{"formula": "Ge5S2Se2Te", "sg": "Cm, No. 8", "xc": "MACE-MPA-0 (machine-learned potential)", "remark": "doubtful: it relaxed to a cell whose proportions differ from the given one's by over 8%", "lowest zone-center optical phonon frequency (negative if imaginary) [1/cm]": 47.45}
{"formula": "Cu2VS4", "case": "As substituting for S in a sheet, 1 in 16", "xc": "HSE06", "remark": "doubtful", "workfunction [eV]": 6.31}
{"formula": "Ag3Al4", "sg": "R-3m, No. 166", "xc": "v2-sregTM", "electronic DOS in a window of about ±0.2 eV centered on the Fermi energy [states/eV per atom]": 0.341}
{"formula": "Al4AsGa4Sb7", "sg": "Cm, No. 8", "case": "Mg-for-Al substitution (site 4 of 4), 1 in 12", "xc": "PBEsol", "calculated widest gap in the density of states around EF [eV]": 0.335, "calculated energy gap between occupied and unoccupied states [eV]": 0.000}
{"formula": "Ba5Au2O8", "sg": "I4/mmm", "case": "Co substituting for Au, 1 in 4", "xc": "r2SCAN", "calculated energy gap between occupied and unoccupied states [eV]": 0.000}
{"formula": "BaMgO8S2", "sg": "R-3, No. 148", "xc": "PBEsol", "formation enthalpy [eV atom⁻¹]": -2.20}
{"formula": "CCr3N(110) surface", "sg": "Cmcm, No. 63", "case": "10.5 Å film", "xc": "HSE06", "calculated bandgap energy [eV]": 0.00}
{"formula": "AgCd4Pd4", "sg": "Imm2, No. 44", "xc": "MS-PBEl", "electronic DOS in a window of about ±0.4 eV centered on the Fermi energy [states/eV per atom]": 0.300}
{"formula": "3R-CaGe2", "sg": "R-3m", "case": "(11-20) surface, 5.9 Å film", "xc": "PBEsol", "calculated bandgap energy [eV]": 0.00}
{"formula": "As2Ga2InSb(100) surface", "sg": "Imm2, No. 44", "case": "4.2 Å film", "xc": "LDA", "calculated bandgap energy [eV]": 1.32}
{"formula": "Ba2IrNZn", "sg": "P4/mmm, No. 123", "xc": "r2SCAN", "remark": "doubtful: two programs disagree under PBEsol", "formation enthalpy [eV atom⁻¹]": -0.51}
{"formula": "SrCaO2", "sg": "I41/amd", "xc": "PBEsol", "average ε∞": 3.877, "directionally averaged long-wavelength refractive index": 1.969, "extraordinary minus ordinary refractive index": 0.001}
{"formula": "Pb2Pd", "sg": "I4/mcm, No. 140", "experimental value": "Debye temperature 147 K (single crystal, calorimetric, normal-state low-temperature specific heat)", "xc": "r2SCAN", "c33 [GPa]": 103.5, "c44 [GPa]": 12.87, "Poisson's ratio (Hill)": 0.382, "polycrystalline longitudinal elastic wave velocity vl [km/s]": 2.853, "transverse wave speed cT in a polycrystalline solid [km/s]": 1.247, "Debye temperature from elastic wave velocities [K]": 146.1}
{"formula": "Br4Ce6Cl2Ge3", "sg": "C2/m, No. 12", "xc": "HSE06+D3(BJ)", "magnetization M [μB per atom]": 0.40}
{"formula": "AlGa3La2Rh4", "sg": "C222, No. 21", "case": "Li-for-Ga substitution (5-fold site), 1 in 9", "xc": "r2SCAN", "electronic DOS in a window of about ±0.4 eV centered on the Fermi energy [states/eV per atom]": 0.505}
{"formula": "SrAu3Zn2", "sg": "P6/mmm", "xc": "BEEF-vdW", "electronic DOS in a window of about ±0.4 eV centered on the Fermi energy [states/eV per atom]": 0.389}